C2H8N10 (P21/c): theory against experiment

Volume
- calculated, r²SCAN+rVV10: 8.92 Å³/atom
- experiment: 9.38 Å³/atom (150 K, diffraction)